DFT results

Within GGA-PBE, NiWO4 (P2/c) is found to have a cell parameter a of 4.615 angstrom, a lattice constant b of 5.713 angstrom, a lattice parameter c of 4.964 angstrom, a mass per unit volume of 7.779 g cm⁻³, a mean nearest-neighbour (NN) spacing of 1.897 angstrom and a lattice angle β of the conventional cell of 90.11 °. Measurements on NiWO4 (P2/c) find a = 4.599, b = 5.664 Å (monoclinic wolframite, 300 K, powder XRD, on the paper's own axes).